Cs2IrPdO6 [P-3m1] by DFT-PBEsol (remark: not the ground state) => largest on-site spin moment 1.135 μB
KNbO3 [Amm2], Hf substituting for K, 25% Hf by DFT-r2SCAN (remark: doubtful: the moment doesn't fit the electron count, so bands are partly filled on this k-mesh) => total spin moment per cell 1.25 μB, largest on-site spin moment 0.176 μB
Ta5Ru, (010) film, about 14 Å thick ({110} on the underlying cubic axes) by DFT-r2SCAN => DOS within ~0.2 eV of EF 0.849 states/eV per atom
InGa4P2Sb3 [R3m] by DFT-r2SCAN => unit-cell parameter a 4.213 Å, cell parameter along the c axis 51.62 Å, density 5.155 g/cc, average distance from each atom to its closest neighbor 2.498 Å, minimum distance between any two atoms 2.359 Å
Ba2LaTaO6 [R-3], substitutional Ce on the Ba site, 25% Ce-doped by DFT-PBEsol => unit-cell parameter a 6.125 Å, cell parameter along the c axis 14.38 Å, mean dopant–neighbour distance over the 3 closest atoms 2.395 Å, relative change in volume per atom -1.759 %
(101)-oriented Nb2Co surface [I4/mcm], 9.6 Å thin film by DFT-PBEsol => DOS within ~0.2 eV of EF 1.157 states/eV per atom
(001)-oriented BiGaO3 surface [P2_1/c], 15.1 Å thin film by DFT-HSE06 => computed electronic band gap 4.22 eV
bismuth selenide [P2_1/m] by DFT-HSE06 => computed electronic band gap 1.53 eV; vs experimental value: Bi2Se3 (rhombohedral alpha, R-3m): band gap = 0.35 eV
VCrFe2 [F-43m], substitutional Ru on the Fe site (next to 4 Cr and 4 Fe), 6.25% Ru-doped by DFT-r2SCAN (remark: doubtful) => DOS within ~0.4 eV of EF 0.960 states/eV per atom, spin polarization near the Fermi level 37.60 %, total spin moment per cell 30.06 μB, largest on-site spin moment 2.478 μB
(010)-oriented Sc6ZnSe5 surface [C2/m], 17.2 Å thin film by DFT-PBEsol => computed electronic band gap 0.00 eV
FeV2O4 [Fd-3m], substitutional Mg on the Fe site, 1/4 substitution by DFT-HSE06 => total spin moment per cell 4 μB, largest on-site spin moment 3.554 μB
LaY4P5 [Immm], (100) surface, 8.0 Å film by DFT (LDA) => WF 3.89 eV